Calculated properties

## spinel ZnGa2O4 (Fd-3m)
PBEsol results
ε(0): 11.1
experiment: static permittivity = 11.3 (single crystal, capacitance)

## GaAlN<sub>2</sub> (P3m1), -0.5% biaxial strain in the (0001) plane
PBEsol results
ε(0): 9.3